Calculated properties

Q: What does HSE06 give for Ca substituting for Mg in MgZn2O3 [C2221] (1 in 8)?
A: The calculated widest DOS gap near the Fermi level E<sub>F</sub> is 3.281 eV and the calculated HOMO-LUMO gap is 3.281 eV.
As measured, MgZn2O3 (alloy, P63mc) has a band gap of 3.99 eV (film, optical transmission).

Q: What does PBEsol give for a Pd<sub>2</sub>ZrLa(110) slab [P4/mmm] (7.1 Å film) (remark: doubtful)?
A: The N(E) within ~0.2 eV of E<sub>F</sub> is 0.798 states/eV per atom.

Q: What does r2SCAN give for the (10-10) surface of CsCaI3 [R-3c] (7.5 Å film)?
A: The calculated smallest direct gap is 4.221 eV.

Q: What does PBEsol give for an antimony substitutional on tin (6-fold site) in Sn<sub>3</sub>As<sub>2</sub>Se<sub>6</sub> [P-3] (1 in 9)?
A: The N(E) within ~0.4 eV of E<sub>F</sub> is 0.318 states/eV per atom.

Q: What does PBEsol give for La2Ir3RhSi4 [C222]?
A: The N(E) within ~0.4 eV of E<sub>F</sub> is 0.425 states/eV per atom.

Q: What does r2SCAN give for a RuV<sub>2</sub>(001) slab [Cmcm] (6.3 Å film)?
A: The work function Φ is 4.74 eV.

Task: estimate the r2SCAN+D3(BJ)-ATM result for neutral antisite aluminum on the phosphorus sublattice (site 3 of 8) in ordered Ga<sub>0.125</sub>Al<sub>0.875</sub>P [P3m1] (48-atom cell, from the pure elements).
Answer: formation energy E<sub>f</sub> 4.85 eV

Q: What does PBEsol give for the (110) surface of Cs3IrH6 [Fm-3m] (12.7 Å film)?
A: The EA is 1.37 eV.

Task: estimate the WC result for Al<sub>3</sub>PdMg<sub>3</sub>Ge<sub>2</sub> [P-62m] (remark: doubtful: it includes the strain energy of another functional's geometry).
Answer: E<sub>f</sub> -0.39 eV/atom

Task: estimate the PET-OMat-S (machine-learned potential) result for a chlorine substitutional on bromine in IrLiCs<sub>2</sub>Br<sub>6</sub> [P-3m1] (1 in 18).
Answer: substitutional energy -0.44 eV

Task: estimate the SCAN+rVV10 result for a rutile MoO<sub>2</sub>(110) slab (13.9 Å film) (remark: doubtful: it includes the strain energy of another functional's geometry).
Answer: γ<sub>surf</sub> 1.69 J m⁻²

Task: estimate the TASK result for a RuAsSe(001) slab [P2<sub>1</sub>/c] (5.7 Å film).
Answer: VBM depth below vacuum 4.90 eV

Task: estimate the PBEsol+U result for FeTlRb<sub>2</sub>O<sub>4</sub> [I-4] (remark: not the ground state).
Answer: largest single-site spin moment (m<sub>max</sub>) 4.071 μ_B

Task: estimate the LDA result for FeZn<sub>11</sub>Hg<sub>6</sub>Se<sub>18</sub> [P31m] (remark: doubtful: the moment doesn't fit the electron count, so bands are partly filled on this k-mesh).
Answer: largest single-site spin moment (m<sub>max</sub>) 3.497 μ_B

Task: estimate the SevenNet-0 (machine-learned potential) result for a two-dimensional structure of TiSbSe<sub>4</sub> [C2/m] (1 layer) (remark: doubtful: it includes the strain energy of another functional's geometry).
Answer: E<sub>f</sub> -0.69 eV/atom

Task: estimate the HSE06 result for an iridium substitutional on cobalt in CoNb<sub>3</sub> [Pm-3n] (1 in 8).
Answer: N(E) within ~0.4 eV of E<sub>F</sub> 0.571 states/eV per atom